First-principles data

| Crystal | Space group | System | Theory | Remark | Result | experimental value |
|---|---|---|---|---|---|---|
| HfZr₂N₄ | Cmcm, No. 63 | - | HSE06 | - | computed minimum vertical gap between the valence and conduction bands 0.92 eV; computed band gap with SOC 0.68 eV | - |
| LaAlTeO6 | P-31c | - | HSE06 | - | computed minimum vertical gap between the valence and conduction bands 5.96 eV; volumetric mass density 5.58 g cm⁻³; formation energy ΔE_cp relative to the most competing phases -37 meV/atom | - |
| Ca2PI | R-3m | - | HSE06 | - | computed minimum vertical gap between the valence and conduction bands 2.74 eV | - |
| Sc₂SeS₂ | Fddd, No. 70 | - | HSE06 | - | computed minimum vertical gap between the valence and conduction bands 1.53 eV; computed band gap with SOC 1.49 eV | - |
| Cu₂MgSiTe₄ | I4̄2m, No. 121 | - | PBEsol | - | computed minimum vertical gap between the valence and conduction bands 0.71 eV | - |
| Zn₂C₈O₈N₁₂H₂₀BrCl₃ | P1, No. 1 | - | HSE06+D3 | - | computed minimum vertical gap between the valence and conduction bands 6.07 eV; computed band gap with SOC 5.90 eV; volumetric mass density 2.16 g cm⁻³; formation energy ΔE_cp relative to the most competing phases 22 meV/atom | - |
| Mg₂Ge₂As₃P | C2, No. 5 | - | HSE06 | - | computed minimum vertical gap between the valence and conduction bands 1.77 eV; computed band gap with SOC 1.73 eV | - |
| orthorhombic Ca₂Si | - | - | HSE06 | - | computed minimum vertical gap between the valence and conduction bands 0.66 eV | band gap = 0.9 eV (298 K, from conductivity slope or optical absorption edge, not stated which) |
| AgVF₆ | C2/m, No. 12 | - | HSE06 | - | computed minimum vertical gap between the valence and conduction bands 2.84 eV; volumetric mass density 3.13 g cm⁻³; formation energy ΔE_cp relative to the most competing phases -40 meV/atom | - |
| Sc₃Ga₅O₁₂ | Ia3̄d, No. 230 | - | HSE06 | - | computed minimum vertical gap between the valence and conduction bands 5.45 eV; computed band gap with SOC 5.45 eV; volumetric mass density 5.26 g cm⁻³; formation energy ΔE_cp relative to the most competing phases 58 meV/atom | - |
| Ga₂Si₂O₇ | C2/c, No. 15 | - | HSE06 | - | computed minimum vertical gap between the valence and conduction bands 5.98 eV; computed band gap with SOC 5.98 eV | - |
| Sr₃AlHO₄ | I4/mcm, No. 140 | - | HSE06 | - | computed minimum vertical gap between the valence and conduction bands 6.06 eV | - |
| tetragonal scheelite TbTaO₄ | - | - | HSE06 | 4f levels left out | computed minimum vertical gap between the valence and conduction bands 6.39 eV | TbTaO4 (C2/c): band gap = 4.0 eV (optical transmittance) |
| SnVO₄ | I4₁md, No. 109 | - | HSE06 | - | computed minimum vertical gap between the valence and conduction bands 2.76 eV; volumetric mass density 5.96 g cm⁻³; formation energy ΔE_cp relative to the most competing phases 50 meV/atom | - |
| La₂(HPO₃)₃ | Pnma, No. 62 | - | r2SCAN | - | computed minimum vertical gap between the valence and conduction bands 5.37 eV | - |
| Ag₂Al₂Sn₂Se₇ | P1, No. 1 | spin-unpolarized | r2SCAN | - | computed minimum vertical gap between the valence and conduction bands 1.57 eV | - |